Hf5Si3 (P63/mcm), lithium on the silicon site (LiSi), sublattice concentration 1/12 | DFT-PBEsol | energy of substitution 3.37 eV
chalcopyrite-type CuPN2 | DFT-HSE06 | a-axis lattice constant 4.483 Å | unit-cell edge length c 7.621 Å; vs observed: a = 4.503, c = 7.616 Å (powder X-ray diffraction)
SrAg6Zn6 (C2/m), gold on the zinc site (AuZn) (site 1 of 2), sublattice concentration 1/12 | DFT-HSE06 | D(E) averaged from about 0.4 eV below to about 0.4 eV above E_F 0.296 states/eV per atom
Ca2YPt9 (C2/m), Hf substituting for Ca, 1 in 6 | PET-OMat-S (machine-learned potential) | energy of substitution 0.50 eV
Mg3CuAl3Ge2 (P31m), Sb substituting for Ge, 1 in 6 | DFT-HSE06 | energy of substitution 0.21 eV
CuBS2 (I-42d), palladium on the copper site (PdCu), sublattice concentration 1/8 | DFT-HSE06 (remark: doubtful: it includes the strain energy of another functional's geometry) | energy of substitution 0.83 eV
Cs2CaCl2I2 (I4/mmm), bromine on the iodine site (BrI), sublattice concentration 1/10 | DFT-HSE06 | energy of substitution -0.49 eV
Cs2LiCrI6 (P-3m1), tellurium on the iodine site (TeI), sublattice concentration 1/18 | r2SCAN+rVV10 | calculated electronic gap between occupied and empty levels 0.794 eV
CoVO4 (C2/m), (0 0 1) face, film 11.8 angstroms in thickness | DFT-PBEsol | VBM depth below vacuum 5.77 eV
LaGe2NbO8 (I-4), neutral vacant germanium site (VGe) (site 2 of 2), vs. pure elements, 60 atoms/cell | DFT-PBEsol | E_form 8.35 eV
V2W6CN7 (P3m1), P substituting for N (site 7 of 7), 4.76% P | HISS | D(E) averaged from about 0.4 eV below to about 0.4 eV above E_F 0.328 states/eV per atom
β-WSi2 | DFT-r2SCAN (remark: doubtful: the gap is so narrow that the bands may be crossed or inverted) | calculated energy band gap 0.13 eV; vs observed: WSi2 (hexagonal, P6222): band gap = 0.4 eV (film, resistivity vs temperature)
Ti2SnN (R3m), (11-20) face, film 4.6 angstroms in thickness | HSE12s | D(E) averaged from about 0.2 eV below to about 0.2 eV above E_F 0.495 states/eV per atom
MoPd7 (I4/mmm), (100) surface, 7.8 Å film | DFT-HSE06 | calculated energy band gap 0.00 eV
MgRhPdZn (F-43m) | DFT-PBEsol | bulk modulus B_0 149 GPa
Ta4VCrFe2 (P4/mmm) | PET-OMat-S (machine-learned potential) | V/N 14.7 Å3/atom
CsAlSe2 (C2/c), (0 0 1) face, film 11.1 angstroms in thickness | DFT-PBEsol | surface energy per unit area 0.47 J/m2
ordered Zr0.5Ti0.5WSi4 (C222), neutral zirconium-on-tungsten antisite defect (ZrW), calculated in a cell of 24 atoms | r2SCAN-L | D(E) averaged from about 0.4 eV below to about 0.4 eV above E_F 0.312 states/eV per atom
KS (P-62m), phosphorus on the sulfur site (PS) (site 1 of 2), sublattice concentration 1/18 | DFT-PBEsol | net magnetic moment of the simulation cell (spin only) 0.999 μB | largest atomic spin magnetic moment 0.259 μB
Zr3Ag (Pm-3n), Pd substituting for Ag, 12.5% Pd | DFT-HSE06 | D(E) averaged from about 0.4 eV below to about 0.4 eV above E_F 0.834 states/eV per atom
SrZn2InGa (I4mm), (100) surface, 6.6 Å film | DFT-r2SCAN | average distance from each atom to its closest neighbor 2.732 Å | slab thickness d between the centres of the outermost atoms 4.934 Å | shortest interatomic distance d_min 2.504 Å
double perovskite Ba2LiOsO6, neutral vacant barium site (VBa), vs. pure elements, 40 atoms/cell | MACE-MPA-0 (machine-learned potential) | E_form 6.21 eV
Sr2CdO3 (Imm2), zinc on the cadmium site (ZnCd), sublattice concentration 1/5 | DFT-PBEsol | energy of substitution -0.32 eV
Ca5Ir3O12 (P-62m) | TM | D(E) averaged from about 0.4 eV below to about 0.4 eV above E_F 0.532 states/eV per atom
Ta6RhNi (Pm-3) | DFT-r2SCAN | D(E) averaged from about 0.4 eV below to about 0.4 eV above E_F 0.713 states/eV per atom | Voigt–Reuss–Hill shear modulus 108.2 GPa | isotropic Young's modulus in the Voigt–Reuss–Hill (VRH) scheme 280.0 GPa | stiffness matrix element C11 445.9 GPa | stiffness matrix element C12 116.1 GPa | stiffness matrix element C44 81.11 GPa
Zn2GeO4 (I41/amd), Bi substituting for Ge, 1 in 4 | DFT-HSE06 (remark: doubtful) | calculated width of the largest electronic gap close to E_F 0.647 eV | net magnetic moment of the simulation cell (spin only) 0.500 μB | largest atomic spin magnetic moment 0.090 μB; vs observed: undoped Zn2GeO4 (R-3): band gap = 4.68 eV
Ti7Bi (I4/mmm), neutral titanium-on-bismuth antisite defect (TiBi), Bi-rich environment, 32 atoms per supercell | PET-OMAD-S (machine-learned potential) | E_form 0.95 eV
Ir5Ge7 (I4mm), neutral vacant germanium site (VGe) (site 2 of 3), calculated in a cell of 36 atoms | DFT-r2SCAN | mean outward relaxation of the nearest neighbours around the defect 0.098 Å | maximum host-atom displacement Δr_max 0.145 Å
Mg2V3O8 (C2/m), (100) surface, 9.8 Å film | DFT-PBEsol | magnetic moment per atom 0.23 μB/atom
WVS2Te2 (P-6m2), indium on the vanadium site (In_V), sublattice concentration 1/4 | r2SCAN+D3(BJ) | D(E) averaged from about 0.4 eV below to about 0.4 eV above E_F 0.513 states/eV per atom | degree of spin polarisation around E_F 21.19 % | net magnetic moment of the simulation cell (spin only) 3.233 μB | largest atomic spin magnetic moment 1.261 μB
GdScSi (I4/mmm), (1 0 0) face, film 8.3 angstroms in thickness | DFT-PBEsol | magnetic moment per atom 2.68 μB/atom
Au5Sn (R32) | vdW-DF3-opt2 | calculated energy band gap 0.00 eV; vs observed: band gap = 0 eV (a metal, no gap)